1. MgZnO2 (space group #164), -1.2% uniaxial strain along [11-20]: DFT (r2SCAN) electron effective mass 0.35 m0
2. GeSi7C8 (space group #156): GFN1-xTB (tight binding) electron effective mass 0.60 m0
3. CrH2 (space group Fm-3m): DFT (r2SCAN) (remark: not the ground state; doubtful) mean atomic volume 6.8 Å³/atom
4. Ti2V2CN (space group #12), +1% biaxial strain in the (001) plane: DFT (r2SCAN) distance from N to its farthest first-shell neighbor 2.079 Å, perpendicular strain ε_⊥ along the (001) normal -0.595 %
5. Mn2SeTe (space group Cm), +2% biaxial strain in the (010) plane: AM05 maximum local spin moment 4.330 Bohr magnetons
6. alpha-elemental tin, +1% biaxial strain in the (001) plane: MACE-MPA-0 (machine-learned potential) total energy per atom referenced to zero strain 0.905 meV atom⁻¹, ⟨σ_∥⟩ (tension positive) 0.400 GPa
7. PbGeSi14 (space group #111): GFN1-xTB (tight binding) bulk modulus B_0 77 GPa
8. BAs (space group P63/mmc), +1% biaxial strain in the (0001) plane: r2SCAN+rVV10 lowest zone-center optical phonon frequency (negative if imaginary) 27.57 cm^-1
9. sodium fluoride (NaF) (space group #221): DFT (r2SCAN) mean atomic volume 10.9 Å³/atom [experiment: NaF (Fm-3m): volume = 12.49 Å³/atom (341 K, diffraction)]
10. YScAlN3 (space group #156): DFT (PBEsol) (remark: without LO-TO splitting) highest phonon wavenumber at q = 0 (without LO–TO splitting) 659 cm^-1
11. NbZrO4 (space group P4/mmm), +3.6% uniaxial strain along [110]: DFT (PBE) mean atomic volume 11.0 Å³/atom
12. BiSbSe2Te, 2D form: hybrid DFT (HSE06) calculated minimum direct band gap 1.688 eV
13. Ag11CuSn4 (space group #38): DFT (PBEsol) formation energy -0.03 eV atom⁻¹
14. FePt2Pd (space group #47): EAM (force field) bulk modulus B_0 255 GPa
15. Sb4Bi3I3 (space group C2/m): DFT (PBEsol) mean atomic volume 35.8 Å³/atom
16. MnVPAs (space group P3m1): DFT (PBE) density of states within about 0.2 eV of the Fermi energy 0.691 states/eV per atom, Fermi velocity averaged over the Fermi surface 2.295 10⁵ m/s, spin polarization near the Fermi level -4.80 %, maximum local spin moment 1.836 Bohr magnetons